Simulation summary

Sn2SSe (space group Amm2), on the lattice of Pb2SSe; LDA (remark: doubtful: the gap is so narrow that the bands may be inverted); mean electron mass: 0.19 electron masses
AlCu2GaO4 (space group P-3m1); PBE; shear modulus (Hill average): 67.82 GPa; Young's modulus (Hill average): 178.1 GPa; elastic constant C11: 250.1 GPa; elastic constant C12: 76.98 GPa; elastic constant C13: 88.20 GPa
wurtzite AlN (space group P6_3mc), -0.75% [11-20] uniaxial strain; GW (G0W0 from PBE); theoretical band gap: 5.84 eV [experiment: unstrained AlN (wurtzite, P63mc): band gap 6.2 eV (300 K, direct)]
AlSb (space group Pmmn), (100) plane strained biaxially by +1.6%, remaining dimensions unchanged; SevenNet-0 (machine-learned potential) (remark: doubtful); lowest optical phonon at the zone centre (negative if imaginary): 90.32 cm⁻¹
N7Ti4Zr3 (space group C2/m); r²SCAN; energy of formation: -1.89 eV per atom
CaCsHfNbO6 (space group F-43m); PBEsol; mean electron mass: 0.52 electron masses
Co3Fe2Pt3 (space group P-4m2), +0.8% equibiaxial strain in (001); PBE; strain normal to the (001) plane: -0.926 %
Al4GaInN6 (space group Cm); revPBE; theoretical band gap: 2.40 eV
ordered NbAs0.5P0.5 (space group Pc), -1.5% [100] uniaxial strain; PET-OMAD-S (machine-learned potential); energy relative to the unstrained cell: 3.641 meV/atom; uniaxial stress, positive in tension: -4.705 GPa
1T-NbTe2 (space group P-3m1); PBE+D3(BJ); lowest optical phonon at the zone centre (negative if imaginary): 112.5 cm⁻¹
Fe3Li3O8Pd (space group R-3m); PBEsol; energy of formation: -1.34 eV per atom
O4SiZr (space group F-43m); PBEsol; static permittivity: 4.2 [experiment: O4SiZr (phase not stated): static permittivity 12.6]
Nb2S2SeTe (space group R3m); PBE+D3(BJ); volume: 20.8 Å³ per atom
Cd2Hg3Se2Te3 (space group Cm); r2SCAN+rVV10 (remark: doubtful: it includes the strain energy of another functional's geometry); energy of formation: -0.34 eV per atom
Al2CaPb2 (space group P-3m1); TPSS; density of states within about 0.2 eV of the Fermi level: 0.193 states/eV per atom
ZrSnSe4, sheet, -0.8% biaxial strain in its plane; LDA; density of states within about 0.2 eV of the Fermi level: 0.200 states/eV per atom; energy relative to the unstrained cell: 1.340 meV/atom; mean in-plane stress, positive in tension: -0.629 N/m
NaO8Ta3 (space group Pmmn), +2.4% [010] uniaxial strain; PBEsol (remark: doubtful); hole mass (harmonic mean over directions): 2.551 m_e
ordered Ge0.375Si0.625 (space group Cmm2), +0.8% [010] uniaxial strain; MACE-MPA-0 (machine-learned potential); energy relative to the unstrained cell: 0.492 meV/atom; uniaxial stress, positive in tension: 0.928 GPa
Ge2N2O (space group Cmc2_1), -3% equibiaxial strain in (010); PBE; mean in-plane stress, positive in tension: -6.502 GPa
AlGaIn2Sb4 (space group P-4m2), +1% [001] uniaxial strain; r²SCAN; mean transverse strain: -0.314 %
CrNiSe2 (space group P-3m1), +1.6% uniaxial strain along [1-100]; PBEsol; mean transverse strain: -0.513 %
LiMgPdSn-type AlCoMnV; SevenNet-0 (machine-learned potential); longitudinal speed of sound in a polycrystal: 5.591 km/s; transverse speed of sound in a polycrystal: 1.974 km/s; elastic Debye temperature: 290.4 K
CaClPSr (space group Pmmm), in the unit cell of SrCaPBr; rSCAN; theoretical band gap: 0.41 eV
SrCdS2O8 (space group Amm2), on the lattice of CaCdS2O8; PBEsol; theoretical band gap: 3.46 eV
HfMoSi (space group P3m1); PET-OMAD-S (machine-learned potential); lowest optical phonon at the zone centre (negative if imaginary): 123.6 cm⁻¹
1T-SSeSn; GW (G0W0 from PBE); theoretical band gap: 1.36 eV [experiment: SSeSn (alloy, P-3m1): band gap 1.59 eV (nanostructure, diffuse reflectance)]
O2Sn (space group P3_121), (10-10) plane strained biaxially by +1%, remaining dimensions unchanged; r2SCAN+D3(BJ); theoretical band gap: 2.35 eV [experiment: unstrained O2Sn (tetragonal): band gap 3.6 eV (bulk value)]
Ga4Al4Sb3As5 (space group Pm); MACE-MPA-0 (machine-learned potential); lowest optical phonon at the zone centre (negative if imaginary): 43.64 cm⁻¹
Cu2InGaO4 (space group P-3m1), +2% biaxial strain in the (10-10) plane, other dimensions held; PBE; mean in-plane stress, positive in tension: 6.514 GPa
MoN3Nb2 (space group P-3m1); PET-OMat-S (machine-learned potential); energy of formation: -0.64 eV per atom
AlGaIn2O6 (space group P-6m2), +2% [0001] uniaxial strain; HSE06@PBE; theoretical smallest direct gap: 3.405 eV
MgSb2Sn (space group Ima2); PBEsol; theoretical band gap: 0.00 eV